Calculated properties

- hexagonal ZnTi3N2 (P63/mmc), (10-10)-oriented surface: r²SCAN E_ads(F) from r2SCAN -2.722 eV
- hexagonal CaAg2 (P63/mmc): r²SCAN E_f -0.3 eV per atom [measured: CaAg2 (Imma): formation enthalpy = -72 kJ/mol, or -0.25 eV per atom (by solution calorimetry)]
- 2H-LiNbS2: r²SCAN bulk modulus K 86 GPa
- cubic V6GaSn (Pm-3), (111)-oriented surface: r²SCAN E_surf 2.2 J/m^2
- CdZn3Te4 (I-42m), neutral Te vacancy, Te-rich: r2SCAN+rVV10 energy of formation 3.1 eV
- tetragonal Ti2Nb3Mo4 (I4/mmm): r²SCAN E_f -0.1 eV per atom
- C15 lanthanum dialuminide, (110)-oriented surface: r²SCAN E_surf 1.2 J/m^2
- triclinic Sr16CaZn7P16 (P1): HSEsol mean atomic volume 25 Å^3/atom
- tetragonal Pt4Si (P4/nmm), (112)-oriented surface: r²SCAN work function Φ 5.4 eV
- tetragonal Al2SbP (I-42d): r2SCAN+rVV10 electron density-of-states effective mass 0.58 m₀, DOS effective mass md* for holes 0.80 m₀, minimum energy separation to the next conduction band for states near the CBM 0.00 eV, minimum directional electron effective mass 0.30 m₀, heaviest principal electron mass 0.60 m₀, energy of the lowest opposite-spin conduction state above the conduction band minimum 0.00 eV
- trigonal InGeSe3 (P-31m), copper at an interstitial site (Cu_i): the study of a defect in DD-RSH-CAM (with r2SCAN+rVV10's lattice and size correction) DD-RSH-CAM energy separation between the deepest defect level and the nearer of the VBM and CBM 0.45 eV
- tetragonal Rh2InGa (P4/mmm), pH: 7: a Pourbaix diagram (r2SCAN, with tabulated energies of ions and oxides) ΔG_pbx (pH 7, 1.23 V) 2.89 eV per atom, dissolved plus gaseous atom fraction on an O- and H-free basis (pH = 7, E = 1.23 V) 0.00 %, volume of O-bearing solid corrosion products normalized to the volume of material consumed (pH 7, 1.23 V) 2.5
- monoclinic sodium trivanadate (NaV3O8) (P21/m): r²SCAN E_f -2.5 eV per atom
- trirutile magnesium tantalate: r²SCAN high-frequency dielectric constant 4.69, frequency of the lowest Γ-point optical mode 24 cm^-1, highest zone-centre phonon wavenumber with the longitudinal-optical (LO) correction 890 cm^-1
- triclinic SrV4O10 (P-1): HSE06 computed electronic band gap 2.0 eV
- monoclinic Bi2O2(SO4) (C2/c), substitutional lead impurity at the bismuth site (Pb_Bi): r2SCAN, against HSE06's band edges donor level below the CBM 3.05 eV, energy separation between the deepest defect level and the nearest band edge 0.99 eV, dopant acceptor ionization energy EA − EV 0.99 eV
- triclinic niobium trisulfide: r2SCAN+rVV10 computed lowest direct bandgap 0.76 eV [measured: NbS3 (type II, P21/m): band gap = 0.38 eV (Peierls gap 2Δ of the charge-density-wave state)]
- rhombohedral BaSr7Zr8(BO3)16 (R-3): r2SCAN0 theoretical density 4.11 g/cm3, energy relative to the most stable decomposition products 6 meV per atom
- tetragonal Zn4Te2SeS (I-42m): HSE06+D3 computed electronic band gap 2.0 eV
- Sn7WO16 (R-3): r²SCAN mean atomic volume 11 Å^3/atom
- orthorhombic zinc germanium nitride, (100)-oriented surface: r²SCAN ionization energy 5.6 eV
- tetragonal Sc3Ge (P42/n): r²SCAN (remark: the magnetic order is undecided) largest atomic magnetic moment 0.33 μ_B, saturation magnetic polarisation Js 0.20 T, abs(P(EF)) 1 %, energy change from FM to the most stable non-FM ordering 0.0 meV per magnetic atom
- cubic SrSnO3 (Pm-3m): r2SCAN+rVV10 net magnetic moment μ 0.0 μB/atom
- tetragonal SrInBi2 (P4/mmm), (100)-oriented surface: r2SCAN+rVV10 (remark: perhaps lowered by a distortion) E_surf 0.6 J/m^2